Crystal, Symmetry, System, Method, Remark, Calculated bandgap energy [eV], measured
BaCu2P2, P4/nmm, -, HSE06, -, 0.00, -
Nb2VMo, P4/mmm, -, mBEEF, -, 0.00, -
Y2Se3, C2/m, +1.5% biaxial strain in the (001) plane, SCAN0, -, 3.04, -
In2PtAg, P4/mmm, -, LDA (VWN), -, 0.00, -
ordered Al0.5In0.5N, "P-4m2, tetragonal", -, SOGGA11, -, 1.29, "Al0.5In0.5N (alloy, wurtzite, P63mc): optical gap 2.56 eV (film, sputtered on sapphire, degenerate n-type 10^20-10^21 cm-3, Burstein-Moss shifted)"
ordered Sn0.5Ge0.5S2, "I-4, tetragonal", -, HSE06, -, 3.28, -
Na2YBiTe3Se, "Pm, monoclinic", "biaxial ε∥ = -2%, (010) plane", HSE06, -, 2.07, -
Y2InN, "R-3m, rhombohedral", -, HSE06, -, 0.00, -
NaFeI4, "I-4, tetragonal", -, rev-vdW-DF2, not the ground state, 0.49, -
Zn4SSe3, P-43m, -, HSE06, -, 2.60, -
CsSbTe2, R-3m, -, M06-SX, -, 1.30, -
CsZnCdBO3Cl2, R3, -, HSE06, -, 4.84, -
AlBN2, "Cm, monoclinic", -, HSE06, -, 4.25, -
V5Pd, "Cmmm, orthorhombic", -, SOGGA11, -, 0.00, -
Cd3In, "Pm-3m, cubic", -, r2SCAN+SOC, -, 0.00, -
Na2PdC2, P-3m1, -1.2% uniaxial strain along [0001], HSE06, "doubtful: the k-points may have missed a band edge, or a crossing of bands", 1.60, "unstrained Na2PdC2 (P-3m1): smallest direct gap 2.09 eV (powder, diffuse reflectance)"
Ba2Ag5BiSe6, C2/m, -, HSE06, -, 1.66, -
ZrSnO4, "I-4m2, tetragonal", -, MN15, -, 6.66, -
alpha-Bi2SeO5, -, "ε = +1.6% along [001], all other strain components zero", HSE12+SOC, -, 4.04, -
Zr2TiSe6, "C2/m, monoclinic", -, rVV10, -, 0.00, -
černýite (Cu2CdSnS4), -, "ε = +2.4% along [001], all other strain components zero", PBE0, -, 1.84, unstrained Cu2CdSnS4 (I-42m): band gap 1.37 eV
SiO2, "Cc, monoclinic", -, mBEEF, -, 6.23, SiO2 (phase not stated): band gap 8.95 eV
YInF4, "C2/c, monoclinic", -, DD-RSH-CAM, -, 4.91, -
ordered AlSb0.75As0.25, "R-3m, rhombohedral", at p = 6 GPa, vdW-DF3-opt2, -, 0.00, -
Sn6Se5Te, "C2/m, monoclinic", -, PBEsol, -, 0.00, -
Na2HgBrCl3, "Amm2, orthorhombic", -, LDA, -, 1.93, -
ordered Al1.5Ga0.5S2Se, "Cm, monoclinic", using the Al3InS4Se2 cell parameters, HSE06, -, 3.14, -
ordered In0.5Ga0.5YN2, "R3m, rhombohedral", -, HSE06, -, 1.72, -
Hf2GeS4Se2, "Cm, monoclinic", uniaxial strain ∥ [010]: -0.5%, LDA, -, 0.00, -
AlOCl, "Pmmn, orthorhombic", -, PBEsol+D3(BJ), -, 5.81, -
Mg2CoSn, P63/mmc, -2% uniaxial strain along [11-20], r2SCAN+rVV10, -, 0.00, -
Sc2GaN3, "I4/mmm, tetragonal", +2% biaxial (001) strain at constant perpendicular cell length, HSE06, -, 1.56, -